Compound, Symmetry, Case, Method, Remark, Result, experiment
PtP2, P-3m1, -, PBE, -, average DOS within approximately ±0.2 eV of the Fermi level 0.347 states/eV per atom, -
ZnO, P4/nmm, -, LDA, doubtful, average DOS within approximately ±0.2 eV of the Fermi level 0.057 states/eV per atom, -
Zr2CN, R-3m, "+1.5% biaxial strain in (0001), no Poisson relaxation", r²SCAN, -, average DOS within approximately ±0.2 eV of the Fermi level 0.243 states/eV per atom; ⟨vF⟩ 8.465 10⁵ m/s, -
Pd, Fm-3m, -, WC, -, average DOS within approximately ±0.2 eV of the Fermi level 2.134 states/eV per atom; ⟨vF⟩ 2.916 10⁵ m/s, -
Bi5Pb, P-62m, P = 4.5 GPa, PBEsol, doubtful, average DOS within approximately ±0.2 eV of the Fermi level 0.527 states/eV per atom, -
PbCs2ClF6, Fm-3m, -, PBEsol, -, average DOS within approximately ±0.2 eV of the Fermi level 0.883 states/eV per atom, -
Au, -, -, LDA (VWN), -, average DOS within approximately ±0.2 eV of the Fermi level 0.289 states/eV per atom; ⟨vF⟩ 13.25 10⁵ m/s, -
TiHfN2, C2/m, (001) plane strained biaxially by +1.6%, r2SCAN+rVV10, -, average DOS within approximately ±0.2 eV of the Fermi level 0.416 states/eV per atom, -
Ti3HfSi4, Pmmm, -, rVV10, -, average DOS within approximately ±0.2 eV of the Fermi level 0.527 states/eV per atom, -
Ru3NaSi2, P6/mmm, -, r²SCAN, -, average DOS within approximately ±0.2 eV of the Fermi level 0.697 states/eV per atom; spin polarization ratio near the Fermi energy -32.32 %; largest single-site spin moment (m_max) 0.815 Bohr magnetons, -
Ni4YTb, F-43m, -, PBEsol, -, average DOS within approximately ±0.2 eV of the Fermi level 1.720 states/eV per atom; spin polarization ratio near the Fermi energy -72.41 %; largest single-site spin moment (m_max) 5.782 Bohr magnetons, -
bcc Pb, -, -, optB86b-vdW, -, average DOS within approximately ±0.2 eV of the Fermi level 0.584 states/eV per atom; ⟨vF⟩ 13.24 10⁵ m/s; isotropically averaged Drude plasma energy 9.550 eV; orientation-averaged ρλ product 7.597 10⁻¹⁶ Ω m², Pb (Fm-3m): plasma energy = 7.36 eV (from a Drude fit to permittivity)
NiCoTe2, P-3m1, -, WC, -, average DOS within approximately ±0.2 eV of the Fermi level 0.791 states/eV per atom; ⟨vF⟩ 3.342 10⁵ m/s, -
Sn2Au, I4/mmm, (001) plane strained biaxially by -2.4%, revPBE, "doubtful: the k-mesh, or the interpolation on it, may be too coarse", average DOS within approximately ±0.2 eV of the Fermi level 0.345 states/eV per atom; ⟨vF⟩ 9.684 10⁵ m/s, -
Mn2FePd3, Cmmm, +1.8% shear strain between [100] and [001], PBEsol, -, average DOS within approximately ±0.2 eV of the Fermi level 0.919 states/eV per atom; spin polarization ratio near the Fermi energy -63.91 %; largest single-site spin moment (m_max) 3.673 Bohr magnetons; ΔE vs. the undeformed cell 1.252 meV/atom; shear stress 1.609 GPa, -
Al3Ti, Pm-3m, same cell size and shape as HfAl3, LDA, -, average DOS within approximately ±0.2 eV of the Fermi level 0.632 states/eV per atom, -